crystal; symmetry; method; remark; formation enthalpy [eV atom⁻¹]; experiment
orthorhombic ZrTiGe2O8; C222; GGA-PBEsol; -; -2.44; -
KRbSrCd2S4; Cm; r²SCAN; -; -1.39; -
tetragonal LGSe; P-4m2; HSE; -; -1.03; -
monoclinic NaH2N; C2; GGA-PBEsol; -; -0.40; NaH2N (Fddd): formation enthalpy -124 kJ/mol (at 298 K, from a table of selected values)
orthorhombic gallium aluminum phosphide (Ga2AlP3); C222; PET-MAD-S 1.6+D3(BJ) (machine-learned potential); -; -0.58; -
hexagonal scandium ruthenium boride (ScRu3B2); P6/mmm; GGA-PBEsol; -; -0.45; -
orthorhombic niobium silicide (NbSi); Pnma; OFR2; doubtful: it includes the strain energy of another functional's geometry; -0.55; -
rhombohedral calcium gold nitride (Ca2AuN); R-3m; LAK; doubtful: it includes the strain energy of another functional's geometry; -0.96; -